Task: estimate the PET-MAD-S 1.6 (machine-learned potential) result for Ag2 Ga2 Se1 Te3 in Fmm2.
Answer: volume per atom 25.5 Å^3/atom

Task: estimate the PBEsol result for LiTaO3 in R-3c.
Answer: volume per atom 10.6 Å^3/atom
Experiment gives LiTaO3 (R3c) a volume of 10.57 Å³/atom (293 K, diffraction).

Task: estimate the PBEsol result for C2 Mo1 Ta1 in Imm2.
Answer: volume per atom 10.7 Å^3/atom

Task: estimate the SevenNet-0 (machine-learned potential) result for ScInSiGeO7 in P1 (+1.2% biaxial strain in the (001) plane).
Answer: volume per atom 12.8 Å^3/atom

Task: estimate the GFN1-xTB (tight binding) result for Ge3 Si2 Sn1 in P3m1 (-1% axial strain in the [0001] direction).
Answer: volume per atom 24.5 Å^3/atom

Task: estimate the PBE result for O8 Ta3 V1 in P2/m (under biaxial strain of -1% in the (001) plane).
Answer: volume per atom 11.6 Å^3/atom

Task: estimate the PBEsol result for Co1 Fe2 Ni1 in P-6m2 (under biaxial strain of +1% in the (11-20) plane).
Answer: volume per atom 10.7 Å^3/atom

Q: What does WC give for Be1 Cd1 Cl1 N1 in P3m1 (at 10 gigapascals)?
A: The volume per atom is 15.0 Å^3/atom.

Task: estimate the rev-vdW-DF2 result for Rh2Au2CTe in P4mm.
Answer: volume per atom 17.7 Å^3/atom

Task: estimate the MACE-MPA-0 (machine-learned potential) result for PtTe2 in P-3m1.
Answer: volume per atom 26.1 Å^3/atom
Experimentally, PtTe2 (P-3m1) has a volume of 24.43 Å³/atom (diffraction).

Task: estimate the SevenNet-l3i5 (machine-learned potential) result for Al1 Cu2 Ga1 O4 in P-3m1 (under biaxial strain of +1.2% in the (0001) plane).
Answer: volume per atom 11.0 Å^3/atom

Task: estimate the PBE result for Al1 Bi2 Hf1 Tl1 in P-4m2.
Answer: volume per atom 33.1 Å^3/atom